DFT results

Q: What does HSE06 give for rhombohedral Cd6ZnSe3Te4 [R3m, #160]?
A: The calculated band gap is 1.05 eV.

Task: estimate the Hartree-Fock result for monoclinic ordered Sn0.25Ge0.75S [Pm, #6] (+2.4% biaxial strain in the (001) plane).
Answer: calculated band gap 6.34 eV
Measurements on Sn0.25Ge0.75S (Pnma) find a band gap of 1.4 eV (nanostructure, diffuse reflectance).

Task: estimate the HSE06 result for Ti3VC2Si2 [Pm].
Answer: calculated band gap 0.00 eV

Task: estimate the rVV10 result for Ti3S2Se3Te [P3m1] (+1.8% shear strain between [11-20] and [1-100]).
Answer: calculated band gap 0.00 eV